Calculated properties

Crystal & Space group & System & Functional & Remark & Theoretical VBM–CBM gap [eV] & observed \\
\hline
Zr2NbFe2 & Immm & - & hybrid DFT (HSE06) & - & 0.00 & - \\
Al3IrNb2 & P63/mmc & - & r2SCAN-L & - & 0.00 & - \\
AsCCr4Mn2 & P-3m1 & - & HISS & - & 0.00 & - \\
D022 GaMn3 & I4/mmm & under 4 GPa pressure & PBEsol+DMFT & - & 0.00 & GaMn3 (tetragonal DO22, I4/mmm) at ambient pressure: band gap 0 eV (a metal, no gap) \\
MgIrRhAl & F-43m & +3% biaxial strain in the (001) plane & DFT (PBEsol) & - & 0.00 & - \\
C3H9ClSi & P21/m & under biaxial strain of +3% in the (100) plane, other dimensions fixed & optB88-vdW & - & 5.80 & - \\
NbO6Pb2Y & C2/m & under biaxial strain of +2.4% in the (001) plane & DFT-LDA & - & 1.88 & - \\
C3F3BrN2S3 & P21/m & - & PBEsol0 & - & 3.11 & - \\
Hf3Si4Ta3 & Amm2 & uniaxially strained by -2% along [100] & DFT (PBEsol) & - & 0.00 & - \\
Cs2HgS2 & C2/m & - & AM05 & - & 2.13 & - \\
Hg2Cd3Se4Te & Imm2 & -1% biaxial strain in the (100) plane & hybrid DFT (HSE06) & - & 0.56 & - \\
Na2NbO4Tl & I-42m & - & mTASK & - & 5.49 & - \\
Ge2SeTe & Pmn21 & under biaxial strain of -1.2% in the (010) plane & evGW0@r2SCAN & - & 0.49 & - \\
SSeTa & R-3m & - & MS-B86bl & - & 0.00 & SSeTa (1T, P-3m1): band gap 0 eV (a metal, no gap) \\
U3O8 & P-31m & +5.4% shear strain between [1-100] and [11-20] & hybrid DFT (HSE06) & doubtful & 0.56 & U3O8 (Amm2): band gap 1.89 eV (film, UV-vis spectroscopy) \\
Al3Co2Cu & P4/mmm & under biaxial strain of +0.75% in the (100) plane & hybrid DFT (HSE06) & - & 0.00 & - \\
Si4H8N2S2 & C2/c & - & evGW0@PBEsol & - & 4.98 & - \\
Cu2MgO4Zn & Pmm2 & Pmm2-type order, 67% pairs of dissimilar atoms & DFT (r2SCAN) & - & 0.00 & - \\
Ti3SnO8 & P2 & - & r2SCANh & - & 3.72 & - \\
C2KO6Tl & R-3 & - & hybrid DFT (HSE06) & - & 3.41 & - \\
Te10Ti4Zr & P-3m1 & - & DFT-LDA & - & 0.00 & - \\
Al3N4Sc & R3m & - & hybrid DFT (HSE06) & - & 4.17 & - \\
C40 chromium disilicide & - & uniaxially strained by -1% along [0001] & GW (G0W0@PBE) & - & 0.48 & unstrained CrSi2 (P6222): band gap 0.35 eV \\
spinel magnesium scandium sulfide & - & - & DFT (PBEsol) & - & 1.45 & band gap 3.0 eV (powder, 300 K, optical) \\